First-principles data

[r²SCAN] iron ruthenium phosphide (FeRuP₂) (Imm2): density of states within about 0.4 eV of the Fermi level = 0.517 states/eV per atom
[r²SCAN] titanium manganese oxide (Ti₃Mn₃O) (P31m), 1/1 superlattice (remark: doubtful: it includes the strain energy of another functional's geometry): energy of formation = -0.61 eV/atom
[GGA-PBEsol] dysprosium vanadium oxide (DyVO₄) (I4₁/amd): volume = 13.2 Å³/atom; vs lab value: volume = 13.34 Å³/atom (diffraction)
[GGA-PBEsol] TiGeO₄ (Cmmm), 1/1 superlattice: computed band gap = 1.21 eV